Compound, Symmetry, System, Theory, Remark, Result, expt.
AlInScN3, "P3m1, No. 156", at the lattice parameters of ScInGaN3, GGA-PBEsol, -, mean distance to the nearest neighbour 2.193 Å; mean distance from the Al site to its 6 nearest neighbours 2.144 Å, -
InAl2P2As, I-4m2, -, GFN1-xTB (tight binding), -, lowest optical phonon at the zone centre (negative if imaginary) 58.74 cm⁻¹, -
wurtzite AlN, "P6_3mc, No. 186", "-2.25% uniaxial deformation along [11-20], cell otherwise fixed", GGA-PBE, -, calculated band gap 4.44 eV, "unstrained AlN (wurtzite, P63mc): band gap = 6.1 eV (0 K)"
hcp Sc, -, -, GGA-PBEsol, -, resistivity at 300 K 41.5 μΩ cm, resistivity = 61 μΩ cm (hcp)
ScLuP2O8, "I-4m2, No. 119", -, GGA-PBE, -, transverse speed of sound in a polycrystal 3.764 km/s; elastic Debye temperature 555.5 K, -
L12 Ni3Ge, -, -, GGA-PBEsol, -, mean Fermi velocity 1.442 10⁵ m/s; shear modulus (Hill average) 98.54 GPa; Young's modulus (Hill average) 256.8 GPa; elastic constant C11 313.8 GPa; elastic constant C12 169.2 GPa; elastic constant C44 121.2 GPa, "C11 = 263 GPa (L12), C12 = 143 GPa (L12), C44 = 103 GPa (L12)"
HfNbC2, P4/mmm, 1 + 1 superlattice, GGA-PBEsol, -, volume 11.6 Å³ per atom, -
perovskite MgKF3, "Pm-3m, No. 221", 3 GPa, GGA-PBE, -, volume 13.0 Å³ per atom, MgKF3 (Pm-3m) at ambient pressure: volume = 12.67 Å³/atom (diffraction)
α-AlLiO2, -, 4.5 GPa, GGA-PBE, -, calculated smallest direct gap 6.584 eV, -
rutile-type OsO2, -, -, GGA-PBEsol, -, volume 10.6 Å³ per atom, volume = 10.75 Å³/atom (diffraction)
NbLiO2, "P6_3/mmc, No. 194", under biaxial strain of +1.5% in the (0001) plane, GGA-PBEsol, -, strain normal to the (0001) plane -0.506 %, -
PtRhCu2, "P4mm, No. 99", -, PET-MAD-S 1.6 (machine-learned potential), without LO-TO splitting, highest zone-center phonon frequency 245 cm⁻¹, -
RhCuO2, "R-3m, No. 166", -, GGA-PBEsol, -, density 8.266 g/cm³; mean distance to the nearest neighbour 2.122 Å; lattice constant a 3.103 Å; lattice constant c 14.34 Å; mean distance from the Cu site to its 6 nearest neighbours 2.225 Å, "a = 3.082, c = 17.094 Å (powder X-ray diffraction at room temperature)"
rock-salt PbSe, -, "+3.6% uniaxial deformation along [001], cell otherwise fixed", GGA-PBEsol, -, mean distance to the nearest neighbour 3.052 Å; shortest distance from Pb to its first shell of neighbours 3.052 Å; longest distance from Pb to its first shell of neighbours 3.162 Å, -
RhPt, "R-3m, No. 166", -, r2SCAN+rVV10, doubtful: it includes the strain energy of another functional's geometry, formation energy 0.00 eV per atom, -
HfTaCN, "P4/mmm, No. 123", -, GGA-PBEsol, -, "resistivity times mean free path, ρλ (in the basal plane) 7.489 10⁻¹⁶ Ω m²; resistivity times mean free path, ρλ (along c) 6.954 10⁻¹⁶ Ω m²", -
half-Heusler InLiGe, -, -, PET-OMAD-S (machine-learned potential), -, bulk modulus 46 GPa, -
B2 ScRu, Pm-3m, -, GGA-PBEsol, -, volume 15.9 Å³ per atom, volume = 16.43 Å³/atom (diffraction)
β1-ZnNi, "P4/mmm, No. 123", -, r²SCAN, -, resistivity at 300 K 3.9 μΩ cm, -
CaCrSe4, I41/amd, -, GGA-PBEsol, -, lowest optical phonon at the zone centre (negative if imaginary) -36.29 cm⁻¹, -
ordered In0.5Al0.5N, "R-3m, No. 166", -, DFT-LDA, -, elastic constant C33 497.2 GPa; elastic constant C44 128.5 GPa; Poisson's ratio (Hill average) 0.240; longitudinal speed of sound in a polycrystal 7.753 km/s; transverse speed of sound in a polycrystal 4.532 km/s; elastic Debye temperature 691.4 K, -
rock-salt SrS, -, "+1% uniaxial deformation along [001], cell otherwise fixed", GGA-PBEsol, -, calculated smallest direct gap 2.780 eV, "unstrained SrS (NaCl structure, Fm-3m): smallest direct gap = 4.83 eV (2 K, at X)"
Mo2Zr2CN, "I-4m2, No. 119", -, GGA-PBEsol, -, density of states within about 0.2 eV of the Fermi level 0.785 states/eV per atom; shear modulus (Hill average) 80.58 GPa; Young's modulus (Hill average) 210.9 GPa; elastic constant C11 371.5 GPa; elastic constant C12 120.7 GPa; elastic constant C13 136.0 GPa, -
fcc Au, -, -, GGA-PBEsol, -, density of states within about 0.2 eV of the Fermi level 0.284 states/eV per atom; mean Fermi velocity 13.34 10⁵ m/s; shear modulus (Hill average) 23.79 GPa; Young's modulus (Hill average) 68.29 GPa; elastic constant C11 194.1 GPa; elastic constant C12 167.7 GPa, "shear modulus = 27 GPa (polycrystal, pure, annealed), Young's modulus = 78 GPa (293 K), C11 = 196 GPa (single crystal), C12 = 163 GPa (fcc, 298 K)"